Compound & Symmetry & System & Method & Remark & Result & experimental value \\
\hline
GaTaCGe & P3m1 & - & r²SCAN & - & density of states within about 0.2 eV of the Fermi energy 0.397 states/eV per atom & - \\
double perovskite BiCl$_{6}$Cs$_{2}$Cu & Fm-3m & under 2 GPa pressure & GGA-PBEsol & without LO-TO splitting & highest-frequency Γ mode without LO–TO splitting 296 cm^-1 & - \\
ordered Cd$_{0.5}$Zn$_{0.5}$Se & P-4m2 & - & GGA-PBE & doubtful & relative permittivity ε$_{r}$ (electronic contribution, averaged over directions) 7.979; n$_{avg}$ (long-wavelength limit, mean over directions) 2.825 & - \\
Nb$_{2}$W$_{3}$ & Fmmm & - & GGA-PBE & - & mean atomic volume 17 Å^3/atom & - \\
rhombohedral bismuth ferrite & R3c & biaxial ε$_{∥}$ = +0.75%, (0001) plane & SevenNet-0 (machine-learned potential) & - & mean atomic volume 13 Å^3/atom & unstrained BiFeO3 (R3c): volume 12.40 Å³/atom (10 K, diffraction) \\
As$_{3}$BIn$_{2}$ & Imm2 & - & GGA-PBEsol & - & heat of formation 0.0 eV per atom & - \\
Au$_{6}$Cs$_{4}$S$_{5}$ & P31m & under 2 GPa pressure & r²SCAN & - & mean atomic volume 30 Å^3/atom & Au6Cs4S5 (P31m) at ambient pressure: volume 32.04 Å³/atom (diffraction) \\
2H-tungsten diselenide & - & - & r2SCAN+rVV10 & - & wavenumber of the lowest-lying optical phonon at the Brillouin zone centre (negative if imaginary) 21.86 cm^-1 & - \\